## Ta3NbS7Se (P3m1), neutral S vacancy (site 7 of 7), 36-atom cell
PBE+D3(BJ) results
remark: doubtful
average DOS within approximately ±0.4 eV of the Fermi level: 0.587 states/eV per atom

## chalcopyrite ZnGeP2 (I-42d, no. 122)
PET-OMat-S+D3(BJ) (machine-learned potential) results
atomic volume: 19.7 Å^3/atom
experiment: volume 20.05 Å³/atom (diffraction)

## RhCu intermetallic (P-6m2, no. 187), (11-20) slab, 6.7 Å thick film
DFT-PBE results
E_vac − EF: 4.61 eV

## Mn2CoIrSi2 (manganese cobalt iridium silicide) (Pmc21, no. 26)
r2SCAN+rVV10 results
net spin moment: 1.22 μB per atom

## 3R-NbS2, two-dimensional structure, 3 monolayers
DFT (LDA) results
E_vac − EF: 6.37 eV

## Cs2PdC2 (cesium palladium carbide) (P-3m1, no. 164), C-site Ga, 1 out of 12
DFT-r2SCAN results
substitution energy: 2.79 eV

## LaNiAlSb (lanthanum nickel aluminum antimonide) (Pmn21, no. 31), (1 0 0) slab, 4.2 Å thick film
DFT-PBE results
specific surface energy: 0.76 J/m^2

## (10-11)-oriented Ni3Sn-type Mg0.75Cd0.25 surface, 14.9 Å thick film
DFT-PBE results
average distance from each atom to its closest neighbor: 3.078 Å
distance between the top and bottom atomic planes of the slab: 14.51 Å
minimum atomic pair distance r_min: 3.012 Å